r²SCAN predicts that NiP2 [R-3] has a magnetic moment of 0.0 μB/atom.

r2SCAN+U gives Cr2O5 [#15] a magnetic moment of 0.3 μB/atom.

r2SCAN+U gives FeVO4·H2O [C2/c] a magnetic moment of 0.0 μB/atom.

r²SCAN gives Na6Si2O7 [#2] a magnetic moment of 0.0 μB/atom.

r2SCAN+rVV10 gives TbAlS3 [R3m] (remark: 4f moments left out) a magnetic moment of 0.0 μB/atom.

PBE predicts that CaGe2F6 [Pnnm] has a magnetic moment of 0.0 μB/atom.

r²SCAN predicts that ilmenite-type CuVO3 [R-3] has a magnetic moment of 0.0 μB/atom.

r2SCAN+rVV10 gives Na3ScCl6 [#14] a magnetic moment of 0.0 μB/atom.

r²SCAN gives Ni2Ge [P-62m] a magnetic moment of 0.0 μB/atom.

r²SCAN gives Sc2ZnGe [#225] a magnetic moment of 0.0 μB/atom.

PBE gives Sc3Ni2Ge3 [#63] a magnetic moment of 0.0 μB/atom.

r2SCAN+rVV10 predicts that ScSb2S4I [#11] has a magnetic moment of 0.0 μB/atom.

r²SCAN predicts that Na3Ru4P4 [#139] has a magnetic moment of 0.0 μB/atom.

r²SCAN predicts that Na3Fe(PO4)2 [#12] has a magnetic moment of 0.0 μB/atom. As measured, Na3Fe(PO4)2 (C2/c) has a saturation moment per atom of 0.375 μB (powder, in a saturating field, 1.4 K, pulsed-field magnetisation to 50 T).

r2SCAN+U gives SrFe(SO4)2 [P-1] (remark: the magnetic order is undecided) a magnetic moment of 0.0 μB/atom.

r²SCAN predicts that KOsO2Cl2 [#20] has a magnetic moment of 0.0 μB/atom.